First-principles data

Task: estimate the DFT-PBE result for LiVO3 (space group R-3, #148) (remark: doubtful).
Answer: effective mass of electrons 2.29 mₑ

Task: estimate the DFT-PBEsol result for Ta3NbC4 (space group Cmmm, #65) (-1% uniaxial strain along [010]).
Answer: density of states N(E) averaged over approximately EF ± 0.2 eV 0.336 states/eV per atom

Q: What does revPBE give for Cu3Au-type Mg3In?
A: The volume is 23.4 Å³ per atom.

Task: estimate the DFT-PBE result for TiTaC2 (space group P4/mmm).
Answer: Debye temperature from elastic constants 702.6 K

Task: estimate the PBE+U result for Mg2MnGaO5 (space group Ima2, #46).
Answer: volume 10.8 Å³ per atom

Task: estimate the DFT-r2SCAN result for NiAs2 (space group Fm-3m, #225) (+1.5% uniaxial strain along [110]).
Answer: density of states N(E) averaged over approximately EF ± 0.2 eV 0.285 states/eV per atom, Fermi-surface average of vF 5.507 10⁵ m/s, elastic strain energy 0.808 meV atom⁻¹ and uniaxial stress σ (positive in tension) 1.059 GPa

Task: estimate the PET-OMat-S (machine-learned potential) result for InGaZnO4 (space group R3m, #160) (+2.4% biaxial strain in the (0001) plane) (remark: without LO-TO splitting).
Answer: top zone-centre optical mode 599 cm⁻¹

Q: What does DFT-PBE give for Sr2MgWO6 (space group I4/m, #87) (-1% biaxial strain in the (001) plane)?
A: The out-of-plane strain ε⊥ for the (001) orientation is 0.814 %.

Q: What does DFT (LDA) give for tetragonal ZrAl3 (at 2.5 GPa)?
A: The volume is 16.3 Å³ per atom.
Experiment gives ZrAl3 (I4/mmm) at ambient pressure a volume of 17.34 Å³/atom (diffraction).

Q: What does DFT-PBE give for Li2SnWO6 (space group R3, #146)?
A: The effective mass of electrons is 0.74 mₑ.

Task: estimate the DFT-PBEsol result for Sc3InN4 (space group I4/mmm, #139).
Answer: volume 11.5 Å³ per atom

Q: What does DFT (LDA) give for GeSiO4 (space group F-43m) (remark: doubtful: it includes the strain energy of another functional's geometry)?
A: The E_f is -2.21 eV atom⁻¹.

Q: What does DFT-PBEsol give for A15 V3Pt (space group Pm-3n)?
A: The density of states N(E) averaged over approximately EF ± 0.2 eV is 1.393 states/eV per atom.

Task: estimate the PET-OMat-S (machine-learned potential) result for ScYN2 (space group P4/mmm, #123).
Answer: bulk modulus B0 170 GPa

Task: estimate the DFT-r2SCAN result for Ta2NbMoP4 (space group P3m1, #156) (+1.5% biaxial strain in the (0001) plane).
Answer: volume 15.8 Å³ per atom

Q: What does DFT-PBEsol give for Zn2Cd2SeTe3 (space group C2, #5)?
A: The E_f is -0.44 eV atom⁻¹.